Calculated properties

Q: What does r²SCAN give for the (0001) surface of MnFe4 (R-3m) (8.0 Å film)?
A: The electron work function is 3.83 eV.

Task: estimate the r2SCAN+D3(BJ) result for a neutral missing oxygen atom (Va_O) in RbVOBr4 (C2) (28-atom cell).
Answer: net magnetic moment of the simulation cell (spin only) 2 Bohr magnetons

Task: estimate the HSEsol result for an isolated sheet of Nb2W2O11 (R-3m) (1 layer).
Answer: conduction band minimum below the vacuum level 6.37 eV

Task: estimate the MACE-MPA-0 (machine-learned potential) result for Mg4Pt5Cu (P4/mmm).
Answer: lowest optical phonon frequency at Γ (imaginary shown as negative) 44.38 cm-1

Task: estimate the r²SCAN result for Hf8Ti4OsRu3 (I4/mmm) (remark: doubtful: the cell and its end members may not have kept one structure).
Answer: ΔE_mix vs. P4/mmm Hf2TiRu and P4/mmm Hf2TiOs -0.733 meV atom⁻¹

Task: estimate the PET-OMat-S (machine-learned potential) result for substitutional germanium on the phosphorus site (Ge_P) (site 3 of 3) in In5AlP6 (C2) (1 in 18).
Answer: substitution energy E_sub 1.38 eV

Task: estimate the MACE-MPA-0 (machine-learned potential) result for a neutral interstitial lithium atom (Li_i) in In3Al3P5Sb (Cm) (36-atom cell, from the pure elements).
Answer: formation energy -0.10 eV

Q: What does r²SCAN give for a (100)-oriented Ga2AlN2P surface (Imm2) (8.5 Å film)?
A: The ionization energy is 5.63 eV.

Task: estimate the SCAN result for Rh2Al5 (P6_3/mmc).
Answer: mean density of states in a window of roughly ±0.4 eV centred on E_F 0.168 states/eV per atom

Experimentally, undoped Ga2O3 (α, corundum, R-3c) has a band gap of 5.1 eV.
Task: estimate the HSEsol result for substitutional gold on the gallium site (Au_Ga) in α-gallium oxide (25% Au).
Answer: calculated widest gap in the density of states around E_F 1.766 eV, calculated ε(lowest unoccupied) − ε(highest occupied) 1.766 eV, net magnetic moment of the simulation cell (spin only) 2 Bohr magnetons and largest local spin magnetic moment μ_spin 0.945 Bohr magnetons

Measurements on Ni3Al (Pm-3m) find an ordered moment of 0.075 μB (cubic Cu3Au type (L1_2), for Ni, magnetisation).
Task: estimate the WC result for γ′-Ni3Al (Pm-3m).
Answer: mean density of states in a window of roughly ±0.4 eV centred on E_F 0.940 states/eV per atom, spin polarisation near the Fermi level -24.66 % and largest local spin magnetic moment μ_spin 0.259 Bohr magnetons

Task: estimate the r²SCAN result for a neutral interstitial oxygen atom (O_i) in Fr2KAgF6 (Fm-3m) (30-atom cell) (remark: doubtful: the average over energy may be far from the value at the Fermi level itself, and can even change the other way).
Answer: mean density of states in a window of roughly ±0.4 eV centred on E_F 0.363 states/eV per atom